First-principles data

Experiment gives unstrained O2Ti (anatase, I41/amd) a smallest direct gap of 3.5 eV. With HSE06, we obtain for O2Ti in Fm-3m, cubic (with the lattice vectors of HfO2) a theoretical minimum vertical band gap of 2.934 eV. Calculations on GaIn3O6 in R3, rhombohedral (+2% biaxial strain parallel to (0001)) with HSE06@PBE yield a theoretical minimum vertical band gap of 2.812 eV. Calculations on Hf2O9SnSr3 in P-3m1, trigonal (-1.6% biaxial strain parallel to (0001)) with WC yield a theoretical minimum vertical band gap of 4.575 eV. With HSE06+SOC, we obtain for AuO2Sb in P4mm, tetragonal (remark: doubtful: the step to a band edge, which was taken from another method's bands, may not hold here) a theoretical minimum vertical band gap of 1.169 eV. With PBE, we obtain for Ga2AlSb3 in I-4m2 a theoretical minimum vertical band gap of 0.152 eV. As measured, O2Sn (rutile, P42/mnm) has a band gap of 3.6 eV (direct, low temperature). With HSE06@PBE, we obtain for O2Sn in P6222, hexagonal a theoretical minimum vertical band gap of 3.807 eV. With HSE06@PBE, we obtain for Sn3GeO8 in C2/m (-4.5% uniaxial strain along [100]) a theoretical minimum vertical band gap of 2.376 eV. Calculations on CaHgOS in P63mc, hexagonal (+1.6% biaxial (0001) strain at constant perpendicular cell length) with LDA yield a theoretical minimum vertical band gap of 0.654 eV. When CSi (3C, F-43m) is measured, the smallest direct gap is 6.0 eV (298 K). Calculations on 4H-CSi with GFN1-xTB (tight binding) yield a theoretical minimum vertical band gap of 3.118 eV. Calculations on As2B3P in Imm2, orthorhombic with GW (G0W0@PBE) yield a theoretical minimum vertical band gap of 2.496 eV. With B3LYP+D3(BJ), we obtain for Y6GaAlN8 in C2/m a theoretical minimum vertical band gap of 2.277 eV. Calculations on Sr2ZrSnO6 in P4/mmm with HSE06 yield a theoretical minimum vertical band gap of 4.441 eV. With PBEsol0, we obtain for cubic O3PbTi a theoretical minimum vertical band gap of 3.413 eV. In the lab, ClFPb (P4/nmm) shows a band gap of 5.2 eV (single crystal, reflection spectroscopy). Calculations on matlockite ClFPb with r2SCAN yield a theoretical minimum vertical band gap of 3.922 eV. Calculations on GeO4Si in Cmmm, orthorhombic with HSE06@PBE yield a theoretical minimum vertical band gap of 4.800 eV. In experiments on O2Si (P42/mnm), the optical gap is 8.75 eV (single crystal, 290 K, optical absorption threshold). Calculations on O2Si in I41/amd, tetragonal with PBE0 yield a theoretical minimum vertical band gap of 9.671 eV.